Formula	Symmetry	Case	experiment	Method	Volume [Å³ per atom]
Sr$_{2}$TiPbO$_{6}$	Amm2, orthorhombic	-	-	MACE-MPA-0 (machine-learned potential)	14.5
Ta$_{6}$AgAl	Pm-3, cubic	biaxially strained by +0.75% in the (001) plane	-	PET-OMat-S (machine-learned potential)	18.0
barium pernitride	C2/c, monoclinic	-3.6% strain applied along the [100] axis	unstrained BaN2 (C2/c): volume 18.37 Å³/atom (295 K, diffraction)	r2SCAN	18.3
Ca$_{3}$Fe$_{6}$NiB$_{2}$	R-3m, rhombohedral	-	-	PBE	14.1
NbReP	Pnma, orthorhombic	-	-	SevenNet-l3i5 (machine-learned potential)	14.9
FeB-type MnB	Pnma	-	volume 8.59 Å³/atom (300 K, diffraction)	LDA	7.9
diamond cubic silicon	Fd-3m, cubic	-	volume 20.02 Å³/atom (300 K, diffraction)	GFN1-xTB (tight binding)	22.0
Ba$_{2}$CaZr$_{3}$O$_{9}$	P-3m1, trigonal	-	-	PBEsol	14.3
GdCuPb	P63/mmc	-	-	PBE	23.5
ordered W$_{0.5}$Mo$_{0.5}$O$_{3}$	Fm-3m, cubic	biaxially strained by +3% in the (001) plane	-	PBEsol+U	14.5
ordered Cd$_{0.75}$Zn$_{0.25}$Te$_{0.5}$Se$_{0.5}$	Amm2, orthorhombic	-3.6% strain applied along the [001] axis	-	PET-OMAD-S+D3(BJ) (machine-learned potential)	28.3
SnSi7C8	Pm	-	-	r2SCAN	11.0